monoclinic SO3 (sulfur trioxide) in P21/c, uniaxial [001] strain of +1% | r2SCAN+D3(BJ) | length of lattice vector a 6.024 Å | lattice parameter b 4.037 Å | unit cell dimension c 8.908 Å | calculated density 2.612 g cm⁻³ | mean distance to the closest neighbouring atom 1.458 Å | distance from sulfur to the closest atom in its first coordination shell 1.401 Å; vs lab value: SO3 (P21/c): a = 6.2, b = 4.06, c = 9.31 Å (X-ray diffraction, on the paper's own axes); unstrained SO3 (asbestos-like form, P21/c): density 2.42 g/cm³
monoclinic Co5Pd2Ni5 in C2/m | EAM (force field) | modulus of rigidity (Hill average) 62.17 GPa | Young's modulus E in the Hill approximation 166.0 GPa | Hill-averaged Poisson ratio 0.335 | polycrystalline P-wave velocity 5.158 km/s | v_t (polycrystal) 2.569 km/s | θ_D from elastic constants 377.3 K
TaNbCo4 in P63mc, spins ferromagnetic | WC | calculated E_g 0.00 eV
monoclinic C7H3F2As in P21/m | HSE06+D3(BJ) | calculated E_g 2.95 eV
triclinic C10H2F4O2S in P-1 | HSE06+D3 | electron effective mass 1.02 mₑ
tetragonal CaCoRuGe2 in I-4m2, uniaxial [001] strain of +0.8% | r2SCAN | near-Fermi-level density of states (DOS, window half-width ≈ 0.2 eV) 0.557 states/eV per atom | strain energy 0.327 meV per atom | σ (uniaxial, tension positive) 0.891 GPa
cubic Sn3CdS4 in Pm-3m, (001) in-plane biaxial strain of -2.4% | PBEsol | average volume per atom 21.6 Å³/atom
Zr3Ti3N in P1, at 6 GPa | MACE-MPA-0 (machine-learned potential) | average volume per atom 17.3 Å³/atom